First-principles data

Measurements on unstrained SrTiO3 (Pm-3m) find a band gap of 3.2 eV (298 K). We ran GW (G0W0@PBEsol) on cubic perovskite SrTiO3 (uniaxially strained by -1.2% along [111]) and found that its calculated band gap is 3.40 eV.
We ran PBEsol on Rh2NiCu in Cm and found that its calculated band gap is 0.00 eV.
In experiments on SrHfO3 (cubic perovskite, Pm-3m), the band gap is 6.1 eV. When tetragonal SrHfO3 is calculated with PBE, the calculated band gap is 4.12 eV.
We ran mBJ on ordered Ge0.5Sn2.5N4 in Pm and found that its calculated band gap is 1.41 eV.
Measurements on AlN (phase not stated) find a band gap of 6.2 eV (extrapolated to 0 K, Varshni fit). When layered hexagonal AlN in P63/mmc (started as P63/mmc) is calculated with HSE06+D3(BJ), the calculated band gap is 4.69 eV.
We ran PBE0 on Ge5Sn3 in P3m1 (-1.2% uniaxial strain along [0001]) (remark: doubtful: the step to a band edge, which was taken from another method's bands, may not hold here) and found that its calculated band gap is 0.25 eV.
In the lab, ZnTe (P63mc) shows a band gap of 2.3 eV (nanostructure, micro-photoluminescence of single nanowires at room temperature). When hexagonal ZnTe in P63mc is calculated with LAK, the calculated band gap is 2.21 eV.
When a freestanding sheet of Bi4Sb2Te9 is calculated with PBEsol, the calculated band gap is 0.75 eV.